{"compound": "orthorhombic Sc3Co", "space_group": "Immm", "method": "DFT-r2SCAN", "⟨q_Bader⟩(Co) [e]": -2.54}
{"compound": "monoclinic Rb2PrHoO4", "space_group": "P2/m", "method": "DFT-r2SCAN", "shortest Ho–O distance [Å]": 2.30, "shortest Pr–O distance [Å]": 2.42, "shortest Rb–O distance [Å]": 2.90}
{"compound": "Ba2InGa2Sb4", "space_group": "C2/m", "method": "r2SCAN+rVV10", "enthalpy of formation [eV per atom]": -0.65}
{"compound": "tetragonal HoFe2B2", "space_group": "I4/mmm", "method": "DFT-r2SCAN", "⟨q_Bader⟩(Ho) [e]": 1.64, "⟨q_Bader⟩(Fe) [e]": 0.14, "⟨q_Bader⟩(B) [e]": -0.96}
{"compound": "SrPd2SnBi", "space_group": "P4/nmm", "method": "DFT-r2SCAN", "V_zz at the Bi nucleus [×10²¹ V/m²]": 14.6, "EFG asymmetry parameter η at the Bi site": 0.00, "modulus of the bismuth nuclear quadrupole coupling e²Qq/h [MHz]": 149, "position of the highest-frequency peak in the bismuth NQR spectrum [MHz]": 24.8}
{"compound": "tetragonal Hf2FeCo2IrAl2", "space_group": "P-4m2", "method": "DFT-r2SCAN", "number of electrons in occupied 5d states per Ir atom": 8.0, "centroid of the occupied Ir 5d PDOS (E_F = 0) [eV]": -3.34, "number of electrons in occupied 3p states per Al atom": 2.4, "centroid of the occupied Al 3p PDOS (E_F = 0) [eV]": -3.38}
{"compound": "trigonal Sc2CuGa3", "space_group": "P3m1", "method": "DFT-r2SCAN", "remark": "metallic, and in good metals electrons carry most of the heat", "electronic part of the thermal conductivity at 300 K derived from the electrical resistivity via the W–F law [W/(m K)]": 34, "K/G": 1.35, "compressional wave velocity [km/s]": 5.66, "transverse elastic wave velocity v_t [km/s]": 3.45, "average sound speed v_avg [km/s]": 3.81, "Debye temperature (Θ_D) [K]": 440, "κ_L,min [W/(m K)]": 1.1}
{"compound": "tetragonal Mg4IrPt3", "space_group": "P4/mmm", "method": "DFT-r2SCAN", "Im ε_inter at ħω = 3 eV": 8.3, "Im ε_inter at ħω = 5 eV": 5.1}
{"compound": "hexagonal Ti3Fe2Ga3", "space_group": "P-62m", "method": "DFT-r2SCAN", "plasma frequency ω_p [eV]": 3.55, "root-mean-square Fermi velocity [×10⁵ m/s]": 3.40, "figure of merit ρ_0λ [×10⁻¹⁶ Ω m²]": 14.5, "min. plasma freq. [eV]": 2.63, "maximum plasma frequency [eV]": 4.88, "resistivity–mean free path product along the best axis [×10⁻¹⁶ Ω m²]": 8.26}
{"compound": "triclinic C2H9CoNO7P2", "space_group": "P-1", "lab value": "volume = 8.97 Å³/atom (293 K, diffraction)", "method": "r2SCAN+U+rVV10", "volume per atom [A^3/atom]": 8.7}
{"compound": "orthorhombic SrCuVO4(OH)", "space_group": "P2_12_12_1", "method": "DFT-r2SCAN", "effective mass of electrons along the crystallographic b axis [m_0]": 9.0, "conduction-band effective mass along c [m_0]": 9.2, "effective mass of electrons along the crystallographic a axis [m_0]": 40}
{"compound": "hexagonal NbZn2", "space_group": "P6_3/mmc", "method": "DFT-r2SCAN", "plasma frequency ω_p [eV]": 2.36, "root-mean-square Fermi velocity [×10⁵ m/s]": 2.62, "figure of merit ρ_0λ [×10⁻¹⁶ Ω m²]": 31.6, "min. plasma freq. [eV]": 2.25, "maximum plasma frequency [eV]": 2.58, "resistivity–mean free path product along the best axis [×10⁻¹⁶ Ω m²]": 30.4}
{"compound": "monoclinic Ca2LaYSe4", "space_group": "P2/m", "method": "r2SCAN+rVV10", "V_zz at the La nucleus [×10²¹ V/m²]": -0.97, "EFG asymmetry parameter η at the La site": 0.46, "modulus of the lanthanum nuclear quadrupole coupling e²Qq/h [MHz]": 4.82, "position of the highest-frequency peak in the lanthanum NQR spectrum [MHz]": 1.01, "V_zz at the Y nucleus [×10²¹ V/m²]": -0.73, "EFG asymmetry parameter η at the Y site": 0.07}
{"compound": "Ca2Rh2GeSi", "space_group": "P4mm", "method": "DFT-r2SCAN", "ratio of absorption cross-section to particle volume for a small sphere suspended in water at wavelengths of 400 to 700 nm [μm²/μm³]": 21, "ratio of absorption cross-section to particle volume for a small sphere suspended in water at wavelengths of 700 to 1350 nm [μm²/μm³]": 6.9}
{"compound": "tetragonal Sr2MgGa4Al3", "space_group": "P-4m2", "method": "DFT-r2SCAN", "Im ε_inter at ħω = 0.5 eV": 31, "Im ε_inter at ħω = 0.75 eV": 27, "Im ε_inter at ħω = 1 eV": 17, "Im ε_inter at ħω = 1.25 eV": 21, "Im ε_inter at ħω = 1.5 eV": 23, "Im ε_inter at ħω = 2 eV": 27}
{"compound": "Rh3Si7", "space_group": "Im-3m", "method": "DFT-r2SCAN", "volume per atom [A^3/atom]": 14.5}